First-principles data

VTi3ZrN5 (I4mm, No. 107)
functional: DFT-HSE06
largest spin moment on one atom: 1.420 μB

GaAl3P2As2 (Pmm2)
functional: DFT-PBEsol
energy of formation: -0.5 eV/atom

SnSSe (Cc), +0.8% uniaxial strain along [010]
functional: DFT-r2SCAN
longest distance from Se to its first shell of neighbours: 2.542 Å
mean transverse strain: -0.196 %

defect stannite ZnIn2Se4 (I-42m)
functional: PBE+D3(BJ)
remark: doubtful: it includes the strain energy of another functional's geometry
energy of formation: -0.6 eV/atom

CoRu5NbTa (Pmm2, No. 25)
functional: PET-OMat-S (machine-learned potential)
volume: 14 Å³/atom

AlZr3HfYN2 (P3m1, No. 156)
functional: SevenNet-0 (machine-learned potential)
shear modulus (Hill average): 41.61 GPa
Young's modulus (Hill average): 112.3 GPa
elastic constant C11: 184.0 GPa
elastic constant C12: 87.70 GPa
elastic constant C13: 96.44 GPa
elastic constant C33: 195.5 GPa

LuSbN2F2 (P-4m2, No. 115)
functional: PBE+rVV10L
volume: 13 Å³/atom

InBAl2Sb4 (Pmm2, No. 25)
functional: PET-OMAD-S (machine-learned potential)
remark: without LO-TO splitting
top optical phonon: 511 cm-1

AlInO3 (P63/mmc, No. 194)
functional: revPBE+D3(BJ)
calculated band gap: 2.3 eV

Mn2SO4 (P2/c), on the lattice of Zn2SO4
functional: DFT-PBEsol
largest spin moment on one atom: 4.349 μB

TiClF (P63/mmc, No. 194)
functional: DFT (LDA)
volume: 18 Å³/atom

V2Co4O9 (P-3c1, No. 165)
functional: DFT-r2SCAN
calculated gap between filled and empty bands at the mesh's k-points, which can be wider than the band gap (0 if under 0.1 eV): 0.00 eV

wurtzite ZnO (P63mc)
functional: GW (G₀W₀@PBE)
calculated band gap: 1.7 eV
measured: band gap = 3.2 eV (300 K)

Ti3Si3N8 (P-6)
functional: DFT-PBE
remark: without LO-TO splitting
top optical phonon: 930 cm-1

ordered Mg0.4Cd0.2Zn0.4Te (Imm2, No. 44), biaxially strained by -1.5% in the (010) plane
functional: PBE0+D3(BJ)-ATM
calculated smallest direct gap: 3.021 eV

ordered Sc0.5In0.25Ga0.25N (Cmmm, No. 65)
functional: r2SCAN+rVV10
elastic Debye temperature: 693.0 K

CSiO4 (P63, No. 173)
functional: DFT-PBEsol
lattice constant a: 4.502 Å
lattice constant c: 7.934 Å
density: 2.482 g/cm³
mean distance to the nearest neighbour: 1.414 Å

ZrSiC2 (P3m1)
functional: MACE-MPA-0 (machine-learned potential)
volume: 13 Å³/atom

LiAlS2 (P3m1), +1.5% biaxial strain in the (0001) plane
functional: DFT-PBEsol
calculated smallest direct gap: 1.406 eV

ordered Hf0.5Ti0.5Ge (Pmma, No. 51), biaxially strained by -0.75% in the (001) plane
functional: LAK
density of states within about 0.2 eV of the Fermi level: 0.418 states/eV per atom

Al2AsSb (P3m1)
functional: DFT (LDA)
hole mass (harmonic mean over directions): 0.240 m_e
shear modulus (Hill average): 35.43 GPa
Young's modulus (Hill average): 89.59 GPa
elastic constant C11: 115.1 GPa
elastic constant C12: 41.65 GPa

CoIrAgCu (P3m1)
functional: DFT-PBE
energy of formation: 0.2 eV/atom

SnCdO2 (Cm), on the lattice of SnGeO2
functional: rev-vdW-DF2
hole mass (harmonic mean over directions): 0.919 m_e

rock-salt CaO (Fm-3m, No. 225), at a pressure of 4 GPa
functional: PET-OMAD-S (machine-learned potential)
volume: 13 Å³/atom
measured: CaO (Fm-3m) at ambient pressure: volume = 13.92 Å³/atom (300 K, diffraction)